DFT results

Formula, Symmetry, Case, lab value, Method, Remark, Result
MoWSSe3, Pmm2, "point defect Sb_S, 1 in 8", -, r2SCAN+D3(BJ), -, ΔE_sub 2.62 eV
SnZn5Ca6, Immm, -, -, PBEsol, -, "near-Fermi-level density of states (DOS, window half-width ≈ 0.4 eV) 0.568 states/eV per atom; isotropic shear modulus μ (Hill approximation) 23.63 GPa; aggregate Young's modulus Y (VRH) 58.76 GPa; νH 0.243; polycrystalline longitudinal sound velocity 4.216 km s⁻¹; polycrystalline shear wave velocity 2.455 km s⁻¹"
Ta4WC2N3, Cm, "neutral N vacancy (site 2 of 3), 30-atom cell, from the pure elements", -, r2SCAN+SOC, doubtful: it includes the strain energy of another functional's geometry, formation enthalpy 3.93 eV
Ga2PdPtLa, P4/nmm, "(100) slab, 6.5 Å film", -, r2SCAN, -, mean NN distance 2.613 angstrom; separation of the film's two opposite outermost atomic planes 4.754 angstrom; separation of the closest pair of atoms 2.430 angstrom
Mg5Se4Te, I4/m, -, -, HSE06, -, lattice parameter a 8.778 angstrom; lattice constant c 5.571 angstrom; calculated density 4.372 g cm⁻³; mean NN distance 2.683 angstrom; average distance between Se and its 6 nearest neighbours 2.759 angstrom
RuLa, P63/mmc, "point defect O_i[0], 32-atom cell", -, HSE06, doubtful, "near-Fermi-level density of states (DOS, window half-width ≈ 0.4 eV) 0.364 states/eV per atom"
NiTaP, Pnma, "(010) slab, 7.1 Å film", -, HISS+SOC, doubtful: it includes the strain energy of another functional's geometry, surface energy γ 2.53 J/m²
GaAl3Ge4Se4, Pm, -, -, TASK, -, hole conductivity effective mass (directional harmonic mean) 0.216 m_0
TaLaN2O, Pbcm, "(010) slab, 8.4 Å film", "bulk TaLaN2O (monoclinic perovskite, C2/m): band gap 1.95 eV (powder, UV-vis diffuse reflectance)", HSE06, -, theoretical bandgap energy 2.83 eV
melilite-type CdSr2Ge2OS6, -, -, -, r2SCAN, -, ΔEf -1.44 eV per atom
Mo3PdSe8, R-3, -, -, r2SCAN, -, ΔEf -0.34 eV per atom
RuCs2Cl6, Fm-3m, "point defect Sr_Cs, 1 in 8", -, r2SCAN, "doubtful: the cells may be in different spin or electronic states, so their differences needn't come from the stated change", theoretical max. energy gap near EF 0.822 eV; theoretical energy separation between the highest filled and lowest empty states 0.000 eV
UBaSi2O8, Cmcm, "point defect v_O[0] (site 2 of 5), 24-atom cell", -, PBEsol, -, theoretical max. energy gap near EF 2.103 eV; theoretical energy separation between the highest filled and lowest empty states 0.000 eV
Cu5Ni, Amm2, "(010) slab, 3.8 Å film", -, r2SCAN, -, theoretical bandgap energy 0.00 eV
ZnSc4N3, P63/mmc, -, -, LDA, -, "near-Fermi-level density of states (DOS, window half-width ≈ 0.4 eV) 0.414 states/eV per atom"
PdMnYSi2, I-4m2, -, -, PBEsol, -, "near-Fermi-level density of states (DOS, window half-width ≈ 0.2 eV) 0.639 states/eV per atom; isotropic shear modulus μ (Hill approximation) 85.36 GPa; aggregate Young's modulus Y (VRH) 215.6 GPa; C11 246.3 GPa; C12 106.5 GPa; C13 103.2 GPa"
Rh5Ge2Si, Pbam, "(100) surface, 8.1 Å film", -, HSE06, -, theoretical bandgap energy 0.00 eV
InCu4Ca, F-43m, -, -, r2SCAN, -, lattice parameter a 7.186 angstrom
4H(a)-TaSe2, -, "point defect Y_Ta (site 3 of 3), 6.25% Y", -, WC, "doubtful: the cells may differ in a second way, such as a distortion that only some of them made, so their differences needn't come from the stated change", "near-Fermi-level density of states (DOS, window half-width ≈ 0.4 eV) 0.604 states/eV per atom"
Rb3Cd2Cl7, I4/mmm, "(001) surface, 13.1 Å film", -, vdW-DF3-opt1, -, electron affinity χ 3.73 eV
GaIr2Ti, I4/mmm, "(100) slab, 8.1 Å film", -, BLYP, doubtful: it includes the strain energy of another functional's geometry, surface energy γ 1.54 J/m²
cubic Laves phase Co2Ti, -, "point defect Mg_Ti, 1 in 8", -, r2SCAN, -, "lattice parameter a 6.586 angstrom; doped-site bond distance d_avg, averaged over the 16 nearest neighbours 2.778 angstrom; relative change in mean atomic volume 0.346 %"
Na3SbCo2O6, C2/m, "(010) surface, 9.1 Å film", -, HSE06, doubtful: it includes the strain energy of another functional's geometry, surface energy γ 0.65 J/m²
HgMgS2, Pmc21, "(010) slab, 21.0 Å film", -, PBEsol, -, VBM depth below vacuum 6.25 eV
GeS2, P42/nmc, "point defect Fe_Ge, 1 in 8", -, r2SCAN+D3(BJ), "doubtful: the moment doesn't fit the electron count, so bands are partly filled on this k-mesh", net spin magnetisation per cell 4.222 μ_B; maximum site-projected spin moment 3.457 μ_B
InZn2Sb2, P-3m1, "(11-20) slab, 8.6 Å film", -, HSE06, -, theoretical bandgap energy 0.00 eV
Ag8Ga, I4/mmm, "(110) surface, 12.1 Å film", -, r2SCAN, -, electron work function 4.13 eV
PdSn4, P4/nbm, -, "PdSn4 (Ccce): formation enthalpy -135 kJ/mol, or -0.2798 eV/atom", rev-vdW-DF2, doubtful: it includes the strain energy of another functional's geometry, ΔEf -0.15 eV per atom
Pt5Fe4Nb, P4/mmm, "(101) slab, 10.8 Å film", -, MGGAC, -, electron work function 4.57 eV
stannite-type SnHgCu2Te4, -, "point defect I_Te, 1 in 16", -, HSE06, -, ΔE_sub 0.54 eV
GaCu2Ti3, P4/mmm, -, -, PBEsol, -, average volume per atom 14.2 Å^3/atom
Ni2IrLa, R3m, "(11-20) slab, 6.3 Å film", -, rMS-RPBEl, -, electron work function 3.49 eV